With r2SCAN+rVV10, we obtain for BaAgTeCl [P4/nmm, tetragonal] a theoretical density of 5.92 g/cm3, an energy relative to the most stable decomposition products of 2 meV per atom and a cohesive energy (E_coh) of 4.01 eV/atom. With DFT-r2SCAN, we obtain for YHfCu2In [P42/mnm] a theoretical density of 8.88 g/cm3, an energy relative to the most stable decomposition products of 29 meV per atom, a cohesive energy (E_coh) of 4.47 eV/atom and a DOS at EF of 0.33 per eV per atom. With DFT-r2SCAN, we obtain for SrMgSnS4 [I-4, tetragonal] a mean atomic volume of 26 Å³/atom. Calculations on Cs2Hg6S7 [P42nm, tetragonal] with HSEsol yield a calculated E_gap of 1.4 eV. In experiments on it, the band gap is 1.61 eV. With DFT-r2SCAN, we obtain for La5ScSb3 [I4/mmm, tetragonal] a formation enthalpy of -1.1 eV/atom. With DFT-r2SCAN, we obtain for MnAsO4 [Cmcm] a mean atomic volume of 12 Å³/atom. Experimentally, MnAsO4 (P21/c) has a volume of 11.89 Å³/atom (293 K, diffraction). Calculations on LiBeSb [F-43m, cubic] with DFT-r2SCAN yield a theoretical density of 4.48 g/cm3. Calculations on KHfIO6 [P312] with DFT-r2SCAN yield a formation enthalpy of -1.8 eV/atom. With r2SCAN+rVV10, we obtain for C2I [P2/c, monoclinic] a formation enthalpy of 0.0 eV/atom. Calculations on Li2Cu2GeO5 [C2] with DFT-r2SCAN yield a net spin moment of 0.0 μB per atom. With DFT-HSE06, we obtain for Rb5I4Br [I4/m] a calculated E_gap of 5.0 eV. Calculations on chalcopyrite AgGaSe2 with r2SCAN+D4 yield a mean atomic volume of 25 Å³/atom. When it is measured, the volume is 24.42 Å³/atom (diffraction). With DFT-r2SCAN, we obtain for SrAuTeF [Cmme, orthorhombic] a clamped-ion permittivity ε∞ computed with the r2SCAN functional of 6.36. Calculations on KCu3S2 [P-3m1, trigonal] with DFT-HSE06 yield a calculated E_gap of 2.2 eV. Experiment gives KCu3S2 (C2/m) a band gap of 1.46 eV (powder, UV-vis absorption). With r2SCAN+U, we obtain for O'3-NaNiO2 a mean atomic volume of 10 Å³/atom. Measurements on it find a volume of 9.98 Å³/atom (diffraction). Calculations on ErRuSn [Imm2, orthorhombic] with DFT-PBE yield a shear modulus of 30.6 GPa and an elastic modulus of 84 GPa.